Calculations on Al7GaAs8 in P-4m2 (+1% biaxial strain in the (001) plane) with GFN1-xTB (tight binding) yield a V/N of 22.1 Å^3/atom.
With r2SCAN meta-GGA, we obtain for GeSiO4 in Cc (-1% biaxial strain in the (100) plane) a V/N of 14.4 Å^3/atom.
With SCAN, we obtain for face-centered cubic Zn a V/N of 13.9 Å^3/atom. Experiment gives Zn (P63/mmc) a volume of 15.21 Å³/atom (diffraction).
Calculations on CaBa2Si6 in P-3m1 with PET-OMat-S (machine-learned potential) yield a V/N of 24.2 Å^3/atom.
Calculations on VBa2SbO6 in P4/mmm with GGA-PBEsol yield a V/N of 13.4 Å^3/atom.
Calculations on AlIn3O6 in R3 with DFT-LDA yield a V/N of 11.3 Å^3/atom.
Calculations on SrPbTi2O6 in I-42m (at 12 GPa) with MACE-MPA-0 (machine-learned potential) yield a V/N of 11.7 Å^3/atom.
Calculations on Ti3Nb5N8 in P2/m (-1% uniaxial strain along [010]) with GGA-PBEsol yield a V/N of 10.0 Å^3/atom.
With EAM (force field), we obtain for NiAg in P-6m2 a V/N of 14.5 Å^3/atom.
With r2SCAN meta-GGA, we obtain for TaAlO4 in I-4m2 (-1% biaxial strain in the (001) plane) a V/N of 11.3 Å^3/atom. In the lab, unstrained TaAlO4 (C2/m) shows a volume of 11.73 Å³/atom (diffraction).
With PET-OMat-S (machine-learned potential), we obtain for Ni3B in Pnma (-1.2% uniaxial strain along [010]) a V/N of 9.4 Å^3/atom. In the lab, unstrained Ni3B (Pnma) shows a volume of 9.48 Å³/atom (293 K, diffraction).
With MACE-MPA-0 (machine-learned potential), we obtain for SnGeSi6 in Pm a V/N of 22.5 Å^3/atom.
Calculations on ZnNaAs in P4/nmm (+2.25% biaxial strain in the (001) plane) with r2SCAN meta-GGA yield a V/N of 20.8 Å^3/atom.
With PW91, we obtain for Mo in Fm-3m a V/N of 16.1 Å^3/atom. As measured, Mo (Im-3m) has a volume of 15.58 Å³/atom (diffraction).
With DFT-LDA, we obtain for GeSi2O6 in C2 (+1% uniaxial strain along [010]) a V/N of 12.2 Å^3/atom.
With EAM (force field), we obtain for Ni2Au in I4/mmm a V/N of 13.0 Å^3/atom.
With r2SCAN meta-GGA, we obtain for CrN in P63/mmc a V/N of 8.0 Å^3/atom. Experimentally, CrN (Fm-3m) has a volume of 8.92 Å³/atom (diffraction).
With rev-vdW-DF2, we obtain for FeTe in Cmme (+1.2% biaxial strain in the (001) plane) a V/N of 22.2 Å^3/atom. Measurements on unstrained FeTe (P63/mmc) find a volume of 17.67 Å³/atom (diffraction).
With r2SCAN+rVV10, we obtain for HfSSe in P-3m1 a V/N of 23.7 Å^3/atom.
With GGA-PBE, we obtain for K3Cs in Fm-3m (remark: doubtful) a V/N of 80.8 Å^3/atom.
Calculations on GaBP2 in R3m (-1.5% biaxial strain in the (0001) plane) with LAK yield a V/N of 15.9 Å^3/atom.
Calculations on GaAlO3 in Cm (+1% uniaxial strain along [001]) with PET-MAD-S 1.6 (machine-learned potential) yield a V/N of 10.0 Å^3/atom.
Calculations on Ga4Pt in Ccce with PET-MAD-S 1.6 (machine-learned potential) (remark: doubtful: it relaxed to a cell whose proportions differ from the given one's by over 8%) yield a V/N of 18.6 Å^3/atom.
Calculations on EuPb6F12Br2 in P-6 with PBE+U yield a V/N of 18.5 Å^3/atom.
With GGA-PBEsol, we obtain for ZrHfSe4 in Pmmn a V/N of 23.1 Å^3/atom.
With SevenNet-0 (machine-learned potential), we obtain for monoclinic NbYO4 a V/N of 12.8 Å^3/atom. As measured, it has a volume of 12.22 Å³/atom (diffraction).
With GGA-PBE, we obtain for HfVN2 in Pmmm a V/N of 10.6 Å^3/atom.
Calculations on GeSi5 in P3m1 (at 4 GPa) with Tersoff (force field) yield a V/N of 19.7 Å^3/atom.
With PET-OMAD-S (machine-learned potential), we obtain for AlSc2YN4 in Cm a V/N of 11.3 Å^3/atom.
Calculations on Ta2W2C3N in Fmm2 (-3% biaxial strain in the (001) plane) with GGA-PBE yield a V/N of 10.5 Å^3/atom.
Calculations on AlInMn in Fmmm (-1.6% biaxial strain in the (010) plane) with GGA-PBEsol yield a V/N of 17.3 Å^3/atom.
Calculations on NiCo2Fe3 in P-3m1 with PET-OMat-S (machine-learned potential) yield a V/N of 11.5 Å^3/atom.